Computed values

Within RPBE, the (511) surface of FeCo2Ni2 (Cmmm) is found to have a RPBE molecular adsorption energy of H2 of -0.06 eV.
Within r²SCAN, CsSc4Ir12Zn2Ge2 (I4/mmm) is found to have a formation energy of -0.5 eV per atom.
Li4Sr4Sb3As (Pmc21) was studied in r²SCAN, where its magnetic moment per atom equals 0.0 μ_B/atom.
Within r2SCAN+rVV10, Cs2(S7O22)(SO3) (P1) is found to have a density of 2.82 g/cm3, an E_compound − E_competing phases of 15 meV atom⁻¹ and an E_coh of 4.17 eV per atom.
Within r2SCAN+rVV10, the (110) surface of Tl3NbS4 (I-43m) is found to have a surface energy of 0.3 J/m2.
Within the study of a defect (r2SCAN, against HSE06's band edges), a P_S center in CuZnAlS3 (C2221) is found to have a defect formation enthalpy at mid-gap EF under the growth conditions most favourable to the defect of 0.01 eV.
Within r²SCAN, Tl4P2O7 (thallous pyrophosphate) (P-3m1) is found to have an incompressibility of 42 GPa.
Within r²SCAN, a LaIr2Ge2(102) slab (P4/nmm) is found to have a surface energy of 1.4 J/m2.
Within r²SCAN, PtAlO4 (Cmmm) is found to have a density of 8.00 g/cm3, an E_compound − E_competing phases of 39 meV atom⁻¹, an E_coh of 5.09 eV per atom and a D(EF) of 0.41 per eV per atom.
Within r²SCAN, a β-rhenium(IV) oxide(110) slab is found to have an E_vac − E_VBM of 5.6 eV.
Within GGA-PBEsol, La3Sb2Te3 (P63/mcm) is found to have a magnetic moment per atom of 0.0 μ_B/atom.
Within r2SCAN+rVV10, Cs2Sc4S5 (P-3m1) (remark: the magnetic order is undecided) is found to have a largest atomic magnetic moment of 0.04 μB, a magnetisation μ0M of 0.02 T and a magnitude of the spin polarisation of the Fermi-level density of states of 6 %.
The (10-11) facet of GeS2 (germanium(IV) sulfide) (P3221) was studied in r2SCAN+rVV10, where its surface energy equals 0.3 J/m2.
CaSb3S3Br5 (Pm) was studied in HSE, where its computed direct band gap equals 2.64 eV and its bandgap calculated with spin–orbit coupling (SOC) equals 2.43 eV.
Sr4Cu2ScInO6Se2 (P21/m) was studied in the study of doping limits (r2SCAN, against HSE06's band edges), where its n-type dopability limit below the conduction-band minimum (CBM) equals 1.78 eV.
a Hf2Cu2Ga3(010) slab (Cmcm) was studied in r²SCAN, where its vacuum work function equals 4.5 eV.
Zr3TlB5 (R-3m) was studied in r²SCAN, where its average surface energy of the equilibrium crystal shape equals 0.97 J/m2, its percentage area of the main crystallographic form in the equilibrium habit equals 73 % and its elongation of the equilibrium morphology equals 1.
Within r2SCAN+U, PbCu3O4 (Pm-3n) is found to have a shear modulus G of 41 GPa and a Young's modulus E of 112 GPa.
Within r²SCAN, TaCr2 (P63/mmc) is found to have a cell volume per atom of 14 Å^3/atom. In the lab, it shows a volume of 14.11 Å³/atom (diffraction).
La2AcNi6B6C3 (Fmmm) was studied in r²SCAN, where its incompressibility equals 169 GPa.
A neutral N vacancy in LiMgBN2 (I-4m2) was studied in r²SCAN (remark: unsure), where its change in total supercell magnetisation on introducing a vacancy equals 0.00 μB.
a CuNiO2(01-12) slab (R-3m) was studied in r²SCAN (remark: on (01−12), O next to Ni, H to Ni and O), where its r2SCAN activation energy for dissociation of adsorbed H2O equals 0.37 eV and its r2SCAN transition-state energy for H2O dissociation equals -0.21 eV.
Within r²SCAN, NdB6 (neodymium hexaboride) (Pm-3m) is found to have a cell volume per atom of 10 Å^3/atom. Experimentally, NdB6 (Pm-3m) has a volume of 10.05 Å³/atom (diffraction).
SbAs3Se6 (P21/m) was studied in HSE06+D3, where its computed VBM–CBM gap equals 0.9 eV.